With r2SCAN meta-GGA, we obtain for MgFBr in #194 a cell parameter a of 4.620 Å, a length of lattice vector c of 7.446 Å, a mass per unit volume of 2.973 g cm⁻³, a mean nearest-neighbour distance of 2.130 Å, a min. Mg–1NN distance of 1.861 Å and a distance from Mg to its farthest first-shell neighbor of 1.861 Å.
Calculations on Zr2GeSiO8 in #160 with MACE-MPA-0+D3(BJ) (machine-learned potential) yield a volume of 25.1 Å3/atom.
Calculations on HfZn2SiO6 in #14 with r2SCAN meta-GGA yield a volume of 9.7 Å3/atom.
Calculations on cubic perovskite NbSrO3 in #221 (-0.5% biaxial strain in the (001) plane) with PET-MAD-S 1.6 (machine-learned potential) yield a volume of 13.1 Å3/atom. When unstrained NbSrO3 (Pnma) is measured, the volume is 13.07 Å³/atom (diffraction).
Calculations on AlGaSb2 in #115 with DFT (PBE) yield a mh* (harmonic average over directions) of 0.098 m_0.
With DFT (PBE), we obtain for GeGa2Te4 in #119 (on the lattice of GeSc2Te4) a mean nearest-neighbour distance of 2.857 Å and an average Ga-site bond length (6 nearest neighbors) of 2.918 Å.
With DFT-LDA, we obtain for Sc2In2GaN5 in R3m (-0.5% biaxial strain in the (0001) plane) a computed minimum vertical band gap of 1.338 eV.
With MACE-MPA-0 (machine-learned potential), we obtain for Ti2CN in P-3m1 (+2.25% uniaxial strain along [0001]) an energy relative to the unstrained structure of 7.371 meV per atom and a uniaxial tensile stress (negative in compression) of 10.57 GPa.
Calculations on WTaN2 in #44 (+6.75% shear strain between [100] and [001]) with DFT (PBE) yield a mean nearest-neighbour distance of 2.190 Å, a min. W–1NN distance of 2.193 Å and a distance from W to its farthest first-shell neighbor of 2.268 Å.
With DFT (PBEsol), we obtain for Sc2Y2Al3N7 in Cm a formation energy from the elements of -1.52 eV atom⁻¹.
With DFT (PBEsol), we obtain for Al4Ni3Co in #229 (+0.5% biaxial strain in the (001) plane) a DOS within ~0.2 eV of EF of 0.563 states/eV per atom, a spin polarisation near the Fermi level of -18.47 %, a max. atomic spin moment ms of 0.584 μ_B, an energy relative to the unstrained structure of 0.251 meV per atom and an avg. in-plane stress (+ = tension) of 0.784 GPa.
Calculations on ZnSn3O4 in #42 with PBE+D3(BJ) yield a volume of 17.1 Å3/atom.